{"formula": "chalcopyrite AgFeSe2", "sg": "I-42d, no. 122", "xc": "PBEsol", "mean atomic volume [A^3/atom]": 22.6}
{"formula": "BaGa2Ge2O8", "sg": "P2_1/c, no. 14", "xc": "HSE06+D3", "static dielectric constant": 7.0, "experiment": "static permittivity = 7 (P21/a, ceramic, at ~13 GHz, 98% dense)"}
{"formula": "PtPb", "sg": "P6_3/mmc, no. 194", "xc": "OFR2", "unit-cell parameter a [Å]": 4.303, "c [Å]": 5.485, "experiment": "a = 4.258, c = 5.467 Å (anti-NiAs type, 298 K)"}
{"formula": "BaCuTeF", "sg": "P4/nmm, no. 129", "xc": "LDA", "unit-cell parameter a [Å]": 4.313, "c [Å]": 9.111, "experiment": "a = 4.43, c = 9.371 Å (cell quoted from ICSD entry 245624)"}
{"formula": "AgSbO3", "sg": "Fd-3m", "case": "on the r2SCAN structure", "xc": "HSE06 with spin-orbit coupling", "calculated smallest direct gap [eV]": 2.00, "experiment": "optical gap = 2.3 eV (at room temperature, by spectroscopic ellipsometry, on a polished pressed pellet)"}
{"formula": "GdPd", "sg": "Cmcm, no. 63", "xc": "r2SCAN+D3", "μ_spin(Gd) [μB]": 7.12}
{"formula": "YGa2", "sg": "P6/mmm, no. 191", "xc": "PBE0", "formation energy per atom [eV/atom]": -0.75, "experiment": "formation enthalpy = -204.3 kJ/mol (powder, high-temperature direct synthesis calorimetry)"}
{"formula": "pyrope (Mg3Al2Si3O12)", "xc": "r2SCAN", "formation energy per atom [eV/atom]": -3.11, "experiment": "formation enthalpy = -6286.5 kJ/mol (pyrope, 298 K)"}
{"formula": "Ba5In4Te4S7", "sg": "Imm2", "xc": "BEEF-vdW", "mean atomic volume [A^3/atom]": 33.4, "experiment": "volume = 31.43 Å³/atom (293 K, diffraction)"}
{"formula": "SrSn2Se4", "sg": "Fdd2", "xc": "PBE+D3", "remark": "it relaxed far from the starting structure", "formation energy per atom [eV/atom]": -0.84}
{"formula": "chalcopyrite ZnSnP2", "sg": "I-42d", "xc": "revPBE", "remark": "of the electrons alone, at long wavelengths", "refractive index n": 3.52, "Δn": 0.0124}
{"formula": "VCo3", "sg": "P6_3/mmc, no. 194", "xc": "r2SCAN+rVV10", "unit-cell parameter a [Å]": 4.961, "c [Å]": 12.097, "experiment": "a = 5.032, c = 12.27 Å (diffraction)"}